Q: What does PBE give for a Nb-on-Ge substitution in orthorhombic ordered Ge0.25Si0.75O2 (space group Cmmm) (1 in 4)?
A: The unit cell dimension a is 6.050 Å, the unit cell dimension b is 6.142 Å, the length of lattice vector c is 5.555 Å, the avg. dopant–NN distance (6 neighbors) is 1.999 Å and the per-atom volume change ΔV/V0 is 1.790 %.

Q: What does LDA give for monoclinic In2GaAlO6 (space group Cm) (remark: doubtful: it includes the strain energy of another functional's geometry)?
A: The energy relative to the composition-weighted average of Ga3AlO6 and In3AlO6 in their Cm forms is -53.59 meV/atom.

Q: What does PBEsol give for tetragonal Si5C (space group I-4m2)?
A: The unit cell dimension a is 3.570 Å and the length of lattice vector c is 15.41 Å.

Task: estimate the LDA result for BaSr (space group Pm-3m).
Answer: D(E) averaged from about 0.4 eV below to about 0.4 eV above EF 1.396 states/eV per atom and ΔH_mix from the Im-3m end members Sr and Ba 7.130 meV/atom

Q: What does r2SCAN give for monoclinic In3P2As (space group Cm)?
A: The formation energy per atom is -0.37 eV atom⁻¹.

Q: What does TPSS give for a monoclinic Sn3SeTe2(010) slab (space group C2/m) (6.6 Å film)?
A: The work function Φ is 4.14 eV.

Q: What does GLLB-SC give for SnPtS2Se2 (space group C2/m)?
A: The electron effective mass is 0.44 m0.

Q: What does PBEsol give for an orthorhombic IrCo2Ag(110) slab (space group Pmmm) (4.3 Å film)?
A: The surface formation energy is 1.92 J/m^2.

Task: estimate the RPBE+D3 result for a freestanding sheet of hexagonal PbI2 (space group P63mc) (1 layer).
Answer: ionization potential (IP) 6.02 eV

Q: What does LDA give for a freestanding sheet of hexagonal MoPBr (space group P63mc) (1 layer)?
A: The computed electronic band gap is 0.25 eV.

Q: What does PBE+D3 give for a trigonal MgGeN2(11-20) slab (space group P3m1) (9.7 Å film)?
A: The E_vac − E_CBM is 4.14 eV.

Q: What does AM05 give for cubic CrFeNi4S8 (space group F-43m)?
A: The D(E) averaged from about 0.4 eV below to about 0.4 eV above EF is 0.619 states/eV per atom.

Task: estimate the PBE result for Ge substituting for In in In2GaAl3As6 (space group C2/m) (1 in 6).
Answer: D(E) averaged from about 0.4 eV below to about 0.4 eV above EF 0.364 states/eV per atom

Task: estimate the PBEsol result for a tetragonal VAu4(110) slab (space group I4/m) (13.6 Å film).
Answer: surface formation energy 1.45 J/m^2

Q: What does r2SCAN+D3(BJ) give for a neutral Se-on-S antisite in TaWSSe3 (space group P3m1) (24-atom cell, from the pure elements)?
A: The formation energy is 0.39 eV.

Task: estimate the PBEsol result for a neutral O vacancy (4-fold site) in trigonal CsSbP2O8 (space group P-3) (36-atom cell).
Answer: computed maximum gap around the Fermi energy 2.590 eV and computed ε(lowest unoccupied) − ε(highest occupied) 2.590 eV

Q: What does r2SCAN+rVV10 give for rhombohedral GeBiSbTe4 (space group R3m) (remark: doubtful: the gap is so narrow that the bands may be inverted)?
A: The hole effective mass mh* harmonically averaged over directions is 0.338 m0.

Q: What does PBE give for a freestanding sheet of MoSSe (remark: doubtful)?
A: The E_vac − E_CBM is 3.70 eV.

Q: What does HSE06@PBE give for a freestanding sheet of 2H-MoTe2 (space group P63/mmc) (2 layers)?
A: The computed electronic band gap is 1.38 eV.
In the lab, MoTe2 (P63/mmc) shows an optical gap of 1.07 eV (film, 2 layers, room-temperature photoluminescence).

Q: What does HSE06@PBE give for a freestanding sheet of ordered Sb2Se0.5Te2.5?
A: The ionization potential (IP) is 5.12 eV.

Task: estimate the PBEsol result for tetragonal Zr2Hf2CN3 (space group I4/mmm).
Answer: mass density 10.44 g/cm3, average nearest-neighbor distance ⟨dNN⟩ 2.265 Å, unit cell dimension a 4.550 Å, length of lattice vector c 9.117 Å, mean N–neighbor distance (6 nearest neighbors) 2.280 Å and mean C–neighbor distance (6 nearest neighbors) 2.266 Å

Q: What does PBE give for a hexagonal ordered Ta0.5Nb0.5C(11-20) slab (space group P-6m2) (5.5 Å film) (remark: doubtful)?
A: The D(E) averaged from about 0.2 eV below to about 0.2 eV above EF is 0.260 states/eV per atom.

Task: estimate the PBE result for monoclinic Ba2BiTaO6.
Answer: formation energy per atom -2.52 eV atom⁻¹

Task: estimate the PET-OMat-S (machine-learned potential) result for hexagonal Ca3S2Se (space group P-6m2).
Answer: mean atomic volume 24.6 Å^3/atom

Q: What does PBEsol give for a monoclinic Ni3Ga4(001) slab (space group C2/m) (4.6 Å film)?
A: The average nearest-neighbor distance ⟨dNN⟩ is 2.373 Å, the slab thickness d between the centres of the outermost atoms is 2.789 Å and the min. internuclear distance is 2.354 Å.

Q: What does PBE+D3(BJ) give for hexagonal GaTe (space group P63/mmc)?
A: The formation energy per atom is -0.31 eV atom⁻¹.
In the lab, GaTe (C2/m) shows a formation enthalpy of -78.8 kJ/mol (298 K, calorimetry).

Task: estimate the PBE result for a rhombohedral GeTe(11-20) slab (12.5 Å film).
Answer: computed electronic band gap 0.57 eV
As measured, bulk GeTe (R3m) has an optical gap of 0.5 eV.

Task: estimate the PBEsol result for a cubic Ag2O(111) slab (5.4 Å film).
Answer: ionization potential (IP) 5.39 eV

Q: What does LDA give for an orthorhombic AuCdSn8(010) slab (space group C222) (17.7 Å film) (remark: doubtful: it includes the strain energy of another functional's geometry)?
A: The surface formation energy is 0.60 J/m^2.

Q: What does revPBE give for a neutral In vacancy (site 1 of 2) in orthorhombic InGaAlAs3 (space group Pmm2) (24-atom cell, from the pure elements) (remark: doubtful: it includes the strain energy of another functional's geometry)?
A: The formation energy is 2.19 eV.

Q: What does revPBE give for the (010) surface of Na2LiRh3O6 (space group C2/m) (9.4 Å film) (remark: doubtful: it includes the strain energy of another functional's geometry)?
A: The surface formation energy is 1.54 J/m^2.

Q: What does PBEsol give for tetragonal MgF2?
A: The mean atomic volume is 10.9 Å^3/atom.
In experiments on MgF2 (P42/mnm), the volume is 10.88 Å³/atom (diffraction).